First-principles data

formula & symmetry & system & method & remark & result & lab value \\
\hline
Sc$_{3}$AuGa$_{2}$ & P4/mmm & - & HSE06 & doubtful: it includes the strain energy of another functional's geometry & heat of formation -0.7 eV atom⁻¹ & - \\
Au$_{2}$InSn & Pm & - & MACE-MPA-0 (machine-learned potential) & - & B$_{0}$ 62 GPa & - \\
InScGaY2N5 & Cm & - & PBEsol & - & B$_{0}$ 132 GPa & - \\
Ti$_{3}$Zn & Pm$\bar{3}$n & - & r2SCAN & - & volume 16 Å³ per atom & - \\
ScNiGe & Pnma & on the lattice of TiNiGe & r2SCAN & - & mean NN distance 2.402 Å; average of the 11 shortest interatomic distances from the Sc site 2.762 Å & - \\
2H-SiC & P6$_{3}$mc & -0.8% uniaxial strain along [1-100] & r2SCAN & without LO-TO splitting & highest optical phonon frequency at Γ 851 cm-1 & unstrained SiC (3-layer polytype, F-43m): highest zone-centre phonon = 795 cm⁻¹ (Raman) \\
Al$_{3}$GaAsSb$_{3}$ & Pmm2 & - & PET-MAD-S 1.6 (machine-learned potential) & - & B$_{0}$ 51 GPa & - \\
Ga$_{7}$P$_{4}$Sb$_{3}$ & R3m & - & r2SCAN+SOC & doubtful: it includes the strain energy of another functional's geometry & heat of formation -0.3 eV atom⁻¹ & - \\